- Ta6CN2 (C2/m), biaxially strained by +1.2% in the (001) plane: r2SCAN DOS within ~0.2 eV of EF 0.408 states/eV per atom, E(ε) − E(0) 4.473 meV per atom, mean in-plane stress σ∥ (positive = tensile) 4.594 GPa
- AlGa3O6 (R3): PBE volume per atom 10 A^3/atom
- ReMo3S4Te4 (P3m1): rVV10 ρ 7.005 g/cm³, average nearest-neighbor distance 2.582 Å, lattice parameter a 3.370 Å, c-axis length 26.82 Å, ⟨d⟩ from the Re site to its 6 NNs 2.752 Å
- Sn4Ge9Pb3 (P3m1): r2SCAN DOS within ~0.4 eV of EF 0.176 states/eV per atom
- ordered Ge0.2Si0.8C (I-4m2): GFN1-xTB (tight binding) (remark: without LO-TO splitting) highest-frequency Γ mode without LO–TO splitting 754 1/cm
- SnHfN2 (Ima2): PET-OMAD-S (machine-learned potential) (remark: without LO-TO splitting) highest-frequency Γ mode without LO–TO splitting 780 1/cm
- 2H-CuScO2 (P63/mmc), -2% biaxial strain in the (0001) plane: PBEsol volume per atom 12 A^3/atom; vs experiment: unstrained CuScO2 (P63/mmc): volume = 12.78 Å³/atom (11 K, diffraction)
- Pb3ZrTi2O9 (P4mm), biaxially strained by -1.5% in the (001) plane: SevenNet-l3i5 (machine-learned potential) (remark: doubtful: it relaxed to a cell whose proportions differ from the given one's by over 8%) volume per atom 15 A^3/atom
- cubic diamond (carbon), biaxially strained by +1% in the (111) plane: GW (G0W0@PBE) calculated Eg^dir 7.248 eV; vs experiment: unstrained C (diamond, Fd-3m): smallest direct gap = 7.3 eV (298 K)
- K4CdAs2 (R-3m): PET-MAD-S 1.6 (machine-learned potential) volume per atom 38 A^3/atom; vs experiment: volume = 38.42 Å³/atom (diffraction)
- PbSbS2Br (C2/m), +2% [100] uniaxial strain: SevenNet-l3i5 (machine-learned potential) volume per atom 30 A^3/atom
- CsRbAgInCl6 (F-43m): PBE (remark: doubtful) directional harmonic mean hole mass ⟨1/mh*⟩⁻¹ 0.625 m0
- Cs4ZnCl6 (Im-3m), -1.5% uniaxial strain along [001]: PET-OMat-S (machine-learned potential) volume per atom 43 A^3/atom
- Na2Te3 (Cmce): PBEsol volume per atom 30 A^3/atom
- Ga2AlP3 (Cmc2_1), Cmc21 ordering, 33% unlike pairs: PBE calculated VBM–CBM gap 1.5 eV
- ordered Sc1.5Al0.5YN3 (P3m1): PBE conduction-band effective mass 0.88 m0